Simulation summary

When IrSi (Pnma) is measured, the formation enthalpy is -127.6 kJ/mol (powder, high-temperature mixing calorimetry). When MnP-type IrSi (space group Pnma) is calculated with revPBE, the ΔEf is -0.67 eV/atom. In the lab, ZnTe (F-43m) shows a = 6.101 Å (zincblende, 298 K). We ran HSE06 on zincblende ZnTe and found that its lattice parameter along the a axis is 6.150 Å. Experiment gives YPd3 (Pm-3m) a = 4.073 Å (diffraction). We ran vdW-DF3-opt2 on AuCu3-type YPd3 and found that its lattice parameter along the a axis is 4.089 Å. We ran RPA on MnNi (space group P4/mmm) (on the r2SCAN structure) (remark: from α-Mn) and found that its ΔEf is -0.19 eV/atom. Measurements on CaSiN2 (Pbca) find an optical gap of 4.16 eV (orthorhombic, approximate value, diffuse reflection spectrum). When α-CaSiN2 (on the r2SCAN structure) is calculated with G0W0 from HSE06, the calculated minimum vertical gap between the valence and conduction bands is 5.55 eV. Measurements on Ga2Se3 (Cc) find a volume of 24.56 Å³/atom (diffraction). When β-Ga2Se3 (space group Cc) is calculated with vdW-DF-cx, the cell volume per atom is 24.5 Å^3/atom. We ran PBE+U on Ni3TeO6 (space group R3) and found that its total magnetic moment per atom is 0.20 Bohr magnetons per atom. As measured, Y2Ti2O7 (Fd-3m) has a = 10.099 Å (293 K, diffraction). We ran r²SCAN on pyrochlore Y2Ti2O7 and found that its lattice parameter along the a axis is 10.098 Å.